First-principles data

When Cu3Ge in I4/mmm is calculated with DFT-PBEsol, the incompressibility is 146 GPa. We ran DFT-r2SCAN on Cu5Si3 in Pbam and found that its E_form is 0.1 eV atom⁻¹. When CdZn3Ni4Pd2Pt2O16 in C2 is calculated with r2SCAN+U, the theoretical bandgap is 1.2 eV. We ran isotropic Eliashberg theory in r2SCAN on NNb12Zr in I4/mmm (spin-orbit: if heavy) and found that its isotropic Eliashberg Tc (r2SCAN, SOC-corrected where applicable) is 13.5 K. We ran derived from AMSET without the carriers' screening of phonons (r2SCAN's bands fitted to HSE06's, with spin-orbit coupling), and from the phonons' Boltzmann equation (r2SCAN+rVV10) on GaInSeTe in R3m (temperature: 300) and found that its peak n-type ZT at 600 K with the lattice thermal conductivity scaled from 300 K is 0.33. When Al2NiO4 in Fd-3m (temperature: 300) is calculated with Boltzmann equation in PET-OMat, on a structure that the potential relaxed and DFT didn't, the coherence fraction κC/κL at room temperature (MLIP, BTE) is 5.00 %, the four-phonon scattering rate normalized to the total rate for heat-carrying phonons at room temperature (BTE with MLP force constants) is 2.0 %, the phonon MFP at 50% of cumulative κL at room temperature from the Boltzmann transport equation with an MLIP is 39.3 nm, the lattice thermal conductivity κa at room temperature (Boltzmann transport, ML potential) is 15.76 W m-1 K-1, the bb component of the lattice thermal conductivity tensor at room temperature (BTE with MLIP force constants) is 15.76 W m-1 K-1 and the c-axis phonon thermal conductivity κph at room temperature (Boltzmann transport equation, MLFF) is 15.76 W m-1 K-1. When As4Ga6GeSe4Te in P1 is calculated with DFT-r2SCAN, the total magnetic moment per atom is 0.0 μ_B/atom. When the (210) facet of CaIn4Sn4 in I4/mmm is calculated with DFT-r2SCAN, the surface energy per unit area is 0.4 J m⁻². We ran AMSET without the carriers' screening of phonons (r2SCAN's bands fitted to HSE06's, with spin-orbit coupling) on Ag2SiTe4Zn in I-4 (temperature: 600, bands: hse06, carriers: electrons, doping: 19) and found that its polar optical phonon (POP) fraction of intrinsic electron scattering at 600 K is 88 %, its polar optical phonon scattering rate of electrons in the pure crystal at 600 K is 37.7 per ps and its AMSET-predicted Seebeck coefficient α at 600 K for 10¹⁹ cm⁻³ electron doping is -206 uV/K. We ran r2SCAN+U on Sr9Ni7O21 in R-3c and found that its V/N is 13 Å3/atom. When GeIn8O8 in Fm-3m (wavelength: 633, thickness: 10) is calculated with DFT-PBEsol, the redness minus yellowness (a* − b*) is 39. When AcAl2LaO6 in P4/mmm is calculated with DFT-HSE06, the E_form is -3.4 eV atom⁻¹. When NaNb2RbSe4 in R3m is calculated with HSE06 with spin-orbit coupling where it matters, over all directions, the electron effective mass is 0.84 mₑ. We ran DFT-HSE06 on KLaW2O8 in I-4 and found that its theoretical lowest direct bandgap is 5.72 eV. When BiPoSb in P3m1 is calculated with HSE06, intrinsic part, bands filled at 300 K, the spin Hall conductivity (HSE06) is 1042 ħ/e S/cm and the HSE06 spin Hall conductivity with spin polarization parallel to the spin current is 43 ħ/e S/cm. We ran isotropic Eliashberg theory in r2SCAN on GaTmZn in P63mc and found that its Tc (isotropic Migdal–Eliashberg) is 0.0 K. We ran DFT-PBEsol on CaLiPd2Y in Pnma and found that its V/N is 22 Å3/atom. When Nb3O5V in P-1 is calculated with r2SCAN+U, the E_form is -2.3 eV atom⁻¹. When Pt2TiZn in Fm-3m is calculated with r2SCAN, with independent particles, the film k at 193 nm is 2.33, the film refractive index at 193 nm is 1.33 and the film thickness required to reach an optical density of 3 at 193 nm is 47 nm. When Ag3O8Pd3Y in R-3m is calculated with r2SCAN+rVV10, the theoretical bandgap is 0.0 eV. When O4SmV in P21/c (temperature: 300) is calculated with r2SCAN+U, the c-axis lattice thermal conductivity at room temperature from the Boltzmann transport equation with r2SCAN+U is 2.57 W m-1 K-1. We ran DFT-HSE06 on fluorite-type BaCl2 and found that its theoretical bandgap is 6.9 eV. We ran r2SCAN+rVV10 on InS3Sb in R3m (remark: without LO-TO splitting) and found that its highest phonon wavenumber at q = 0 (without LO–TO splitting) is 295 cm-1. We ran DFT-r2SCAN on In8PbSb in P4/m and found that its ρ is 7.62 g/cm3, its E_coh is 2.43 eV atom⁻¹ and its density of states at the Fermi level is 0.441 per eV per atom. When Ga4N13P3Si3 in P-43n is calculated with first-order quasi-harmonic phonons in HSE06 (with r2SCAN's k-mesh correction), the V(300 K) from first-order QHA with HSE06 is 11.29 Å3/atom, the proportion of the positive thermal expansion contribution cancelled by negative-Grüneisen phonons at room temperature in HSE06 is 7 %, the αa(300 K) from HSE06 is 2.5 10⁻⁶/K, the coefficient of linear thermal expansion αb along b at room temperature calculated with the HSE06 hybrid functional is 2.5 10⁻⁶/K, the thermal expansion coefficient along the c axis at room temperature (HSE06) is 2.5 10⁻⁶/K and the minimum linear thermal expansion coefficient over all directions at room temperature (HSE06) is 2.5 10⁻⁶/K. We ran r2SCAN+rVV10 on As2GaIn2LiSe2 in P-4m2 and found that its ρ is 5.00 g/cm3, its decomposition energy (negative if stable) is 15 meV atom⁻¹ and its E_coh is 3.38 eV atom⁻¹. When chalcopyrite As2GeZn is calculated with G0W0 with spin-orbit coupling, the theoretical bandgap is 1.1 eV. When it is measured, the band gap is 1.15 eV. When Fe2Ni in Cmcm is calculated with r2SCAN, at 300 K with vibrations, the mean atomic volume at room temperature (r²SCAN, lattice vibrations included) is 11.69 Å3/atom. We ran DFT-r2SCAN on CuCr2Te4 in Fd-3m and found that its incompressibility is 61 GPa. We ran DFT-r2SCAN on the (111) facet of Ba2IrO6Sc in Fm-3m and found that its surface energy per unit area is 1.5 J m⁻². We ran r2SCAN+rVV10 on Ag2Au2Se4Si in C2 and found that its total magnetic moment per atom is 0.0 μ_B/atom. We ran DFT-r2SCAN on AuOs8Sb6Sn3Ta9 in P31m and found that its ρ is 13.65 g/cm3, its decomposition energy (negative if stable) is 27 meV atom⁻¹ and its E_coh is 6.40 eV atom⁻¹.